{"formula": "GeIn2Te4", "sg": "R3m", "case": "sheet, 1 layer", "xc": "LDA", "DOS near E_F (about ±0.2 eV) [states/eV per atom]": 0.239}
{"formula": "Nb1 Si8 Ta1 W2", "sg": "P1̄", "xc": "PBEsol", "longitudinal acoustic velocity (polycrystalline average) [km/s]": 7.101, "transverse acoustic velocity v_T in polycrystalline form [km/s]": 4.438, "Debye temperature (elastic) [K]": 605.8}
{"formula": "(100) t-HfO₂ surface", "case": "slab thickness = 7.1 Å", "xc": "PBE", "remark": "doubtful: it includes the strain energy of another functional's geometry", "E_surf [J/m^2]": 0.99}
{"formula": "(001) marcasite-type NiAs₂ surface", "case": "slab thickness = 8.8 Å", "xc": "PBE", "remark": "doubtful: it includes the strain energy of another functional's geometry", "E_surf [J/m^2]": 1.02}
{"formula": "(100) As2 Cu1 surface", "sg": "Pnnm", "case": "slab thickness = 9.5 Å", "xc": "PW91", "remark": "doubtful: it includes the strain energy of another functional's geometry", "E_surf [J/m^2]": 0.88}
{"formula": "Ti3CrN4", "sg": "P4/mmm", "case": "B substituting for N (next to 6 Ti), 1 in 16", "xc": "r2SCAN", "unit-cell edge length a [Å]": 2.999, "c lattice constant [Å]": 8.459, "mean dopant–neighbour distance over the 6 closest atoms [Å]": 2.126, "atomic volume change ΔΩ/Ω_0 [%]": 1.103}
{"formula": "In8 S3 Se5", "sg": "Pm", "case": "neutral vacant sulfur site (site 3 of 3), 32-atom cell, chemical potentials of the pure elements", "xc": "r2SCAN+D3(BJ)-ATM", "remark": "doubtful: it includes the strain energy of another functional's geometry", "formation energy [eV]": 2.87}
{"formula": "(100) Mn₂AlB₂ MAB phase surface", "case": "slab thickness = 5.7 Å", "xc": "PBEsol", "work function [eV]": 4.29}
{"formula": "Al1 Ga1 N2", "case": "(112̄0) thin film, thickness ≈ 8 Å", "xc": "PBEsol", "calculated VBM–CBM gap [eV]": 2.06}
{"formula": "Ca1 Si1 Sr1", "sg": "Pnma", "xc": "PBE", "calculated minimum direct band gap [eV]": 0.403}
{"formula": "ZrGeSi4N8", "sg": "Pm", "xc": "GFN1-xTB (tight binding)", "mean atomic volume [A^3/atom]": 12.0}
{"formula": "WMoTe4", "sg": "P-3m1", "case": "neutral Mo interstitial, 36-atom cell", "xc": "rev-vdW-DF2", "remark": "doubtful", "M_tot per cell [Bohr magnetons]": 0.322, "largest local spin magnetic moment μ_spin [Bohr magnetons]": 0.054}
{"formula": "(010) Ni2 Pd3 Pt1 Si3 surface", "sg": "Amm2", "case": "slab thickness = 21.2 Å", "xc": "PBEsol", "E_surf [J/m^2]": 2.14}
{"formula": "Ge2 S1 Te1", "sg": "Pm", "xc": "PBE", "unit-cell edge length a [Å]": 4.357, "b lattice parameter [Å]": 4.006, "c lattice constant [Å]": 6.000, "conventional unit cell angle β [degrees]": 96.15}
{"formula": "Mg2AsCl", "sg": "P3m1", "case": "Si substituting for As, under -1.2% of biaxial strain in the (0001) plane (on the ordered crystal's own axes), 1 in 9", "xc": "PBEsol", "unit-cell edge length a [Å]": 3.984, "c lattice constant [Å]": 6.579, "mean dopant–neighbour distance over the 6 closest atoms [Å]": 2.600, "atomic volume change ΔΩ/Ω_0 [%]": 0.691}
{"formula": "O1 Sn1", "sg": "Pmn2₁", "xc": "PET-OMat-S+D3(BJ) (machine-learned potential)", "mean atomic volume [A^3/atom]": 18.1, "expt.": "O1 Sn1 (P4/nmm): volume 17.48 Å³/atom (diffraction)"}
{"formula": "Ge1 Sb2 Te4", "sg": "R3m", "xc": "LDA", "mean atomic volume [A^3/atom]": 29.8}
{"formula": "Fe4Ni", "sg": "I4/m", "case": "(110) surface, 4.4 Å film", "xc": "r2SCAN", "net magnetic moment μ [μB per atom]": 2.60}
{"formula": "Al6 Nb1 Ta1", "sg": "P4/mmm", "case": "neutral vacant aluminum site (next to 8 Al and 4 Nb), 32-atom simulation cell", "xc": "PBEsol", "DOS near E_F (about ±0.4 eV) [states/eV per atom]": 0.304}
{"formula": "NaCl-type YS", "xc": "SevenNet-0 (machine-learned potential)", "mean atomic volume [A^3/atom]": 21.3, "expt.": "volume 20.65 Å³/atom (diffraction)"}
{"formula": "(110) In1 N2 Sc1 surface", "sg": "P4/mmm", "case": "slab thickness = 9.2 Å", "xc": "r2SCAN+D3(BJ)-ATM", "E_vac − E_VBM [eV]": 3.86}
{"formula": "Al2 Ga1 In3 N6", "sg": "P3m1", "xc": "rev-vdW-DF2", "calculated width of the largest electronic gap close to E_F [eV]": 0.273, "calculated ε(lowest unoccupied) − ε(highest occupied) [eV]": 0.273}
{"formula": "Ga1 In3 O6", "sg": "R3", "case": "chlorine substituting for oxygen (site 2 of 2), 1 out of 24", "xc": "PBE", "substitution energy [eV]": 3.16}
{"formula": "Ag1 Al1", "sg": "Pm", "case": "neutral aluminum-on-silver antisite (site 3 of 4), 32-atom simulation cell", "xc": "r2SCAN", "DOS near E_F (about ±0.4 eV) [states/eV per atom]": 0.300}
{"formula": "beta-CuI", "sg": "P6₃mc", "case": "manganese substituting for copper, 1 out of 18", "xc": "LAK", "remark": "doubtful: it includes the strain energy of another functional's geometry", "substitution energy [eV]": 1.11}
{"formula": "C1 Sn1", "sg": "C2/m", "xc": "PBE", "DOS near E_F (about ±0.4 eV) [states/eV per atom]": 0.147}
{"formula": "(010) O5 Ta2 surface", "sg": "Pmmn", "case": "slab thickness = 6.5 Å", "xc": "PBEsol", "mean nearest-neighbour (NN) spacing [Å]": 1.927, "film thickness measured between the outermost atomic centers [Å]": 4.529, "shortest interatomic distance [Å]": 1.878}
{"formula": "Ge2 Ti1", "case": "(010) thin film, approximately 11 Å thick, with Al on the outermost Ge sites", "xc": "PBEsol", "mean nearest-neighbour (NN) spacing [Å]": 2.588, "thickness t measured between outermost atomic centres [Å]": 9.775, "nearest-neighbour distance from a substitution site to the rest of the slab [Å]": 2.642}
{"formula": "Hg1 Mg1 S5 Zn3", "sg": "Cm", "case": "neutral vacant zinc site (site 3 of 3), 30-atom cell, chemical potentials of the pure elements", "xc": "MACE-MPA-0 (machine-learned potential)", "formation energy [eV]": 3.61}
{"formula": "InGa2SbAs2", "sg": "P3m1", "xc": "PBEsol+D3(BJ)", "remark": "doubtful", "DOS near E_F (about ±0.4 eV) [states/eV per atom]": 0.040}
{"formula": "(010) Cu1 Na2 O2 surface", "sg": "Immm", "case": "slab thickness = 6.8 Å", "xc": "PBE", "mean nearest-neighbour (NN) spacing [Å]": 2.091, "film thickness measured between the outermost atomic centers [Å]": 4.599, "shortest interatomic distance [Å]": 1.972}
{"formula": "Hf1 Pt2 S6", "sg": "C2/m", "case": "two-dimensional structure, 1L nanosheet", "xc": "PBE", "remark": "doubtful", "harmonic average of the effective mass of holes over crystal directions [m0]": 2.733}